Calculated properties

formula, symmetry, method, remark, volume per atom [Å³ per atom], lab value
Rh2CuAl8, C2/m, AM05, -, 14.9, -
Sc2PtNiZn4, Amm2, DFT-PBEsol, -, 15.8, -
Rh7Ni, Immm, DFT-PBEsol, -, 13.2, -
SrO, P42/mnm, MACE-MPA-0 (machine-learned potential), -, 23.8, SrO (Fm-3m): volume 17.18 Å³/atom (diffraction)
Mo2CoNi2Si4, Imm2, DFT-PBEsol, -, 13.7, -
Na3Ag2AuC6, C2/m, DFT (LDA), -, 16.9, -
Ir5CoAl4, P4/mmm, DFT (r2SCAN), -, 13.3, -
TiPdGe, P-62m, DFT-PBEsol, -, 15.2, "volume 15.52 Å³/atom (293 K, diffraction)"
AgCuGa2Se4, I-4, B3LYP, -, 24.9, -
Rb4Li4SeSTe2, I4mm, PET-OMat-S (machine-learned potential), -, 29.4, -
Zr4CN3, P4/mmm, r2SCAN+D3(BJ), -, 12.2, -
KAuI4, P21/c, PET-OMAD-S (machine-learned potential), -, 38.3, volume 38.89 Å³/atom (diffraction)
Ti3In, Pm-3m, r2SCAN+SOC, -, 17.9, -
Ga2AlAs3, P31m, DFT-PBEsol, -, 22.7, -
TiRuRhZn, P4mm, DFT-PBEsol, -, 13.7, -
YSc2Hf3CN5, Cm, PET-OMAD-S (machine-learned potential), -, 11.9, -
FrK2NbO4, I-42m, DFT-PBEsol, -, 21.5, -
Mg3CdHgSeTe4, Cm, MACE-MPA-0+D3(BJ) (machine-learned potential), -, 32.7, -
TaNb2Si6, C222, PET-OMat-S (machine-learned potential), -, 14.8, -
TaNbB2, P4/mmm, hybrid DFT (HSE06), -, 12.0, -
Zr3TiPt4Pd8, I4/mmm, r2SCAN+SOC, -, 15.8, -
orthorhombic La2CoO4, -, DFT-PBEsol, doubtful, 12.9, volume 13.50 Å³/atom (diffraction)
Mg2Hg2Pb3GeAs8, C2, GAM, -, 31.1, -
gamma-CuI, -, SevenNet-0 (machine-learned potential), -, 27.7, volume 27.74 Å³/atom (diffraction)
SrCa2Ga9, R-3m, hybrid DFT (HSE06), -, 21.0, -
K2AuBr4, P4/mmm, rSCAN, -, 34.1, -
BaMgO2, P4/nmm, hybrid DFT (HSE06), -, 15.0, -
BaLaTi2N5, P4/mmm, PET-MAD-S 1.6 (machine-learned potential), -, 14.2, -
Mg4AgIn5, P4/mmm, DFT-PBEsol, -, 21.9, -
NaCd4P3, R-3m, hybrid DFT (HSE06), -, 23.0, -
FePdAl2, P4/mmm, SevenNet-l3i5 (machine-learned potential), -, 13.0, -
Ta4Pt4Si3Ge, Pm, DFT-PBEsol, -, 15.1, -